{"compound": "scheelite-type NaIO4", "expt.": "highest zone-centre phonon = 847.3 cm⁻¹ (powder, 293 K, Raman)", "method": "r2SCAN", "remark": "without LO-TO splitting", "highest phonon wavenumber at q = 0 (without LO–TO splitting) [cm⁻¹]": 848}
{"compound": "CaAs2O6", "space_group": "P-31m", "method": "r2SCAN", "ε_inf": 3.35}
{"compound": "Ca3BN4", "space_group": "Pmmm", "method": "PBEsol", "mean atomic volume [A^3/atom]": 14.3}
{"compound": "Zr6PbSn", "space_group": "Pm-3", "method": "PBEsol", "calculated VBM–CBM gap [eV]": 0.00}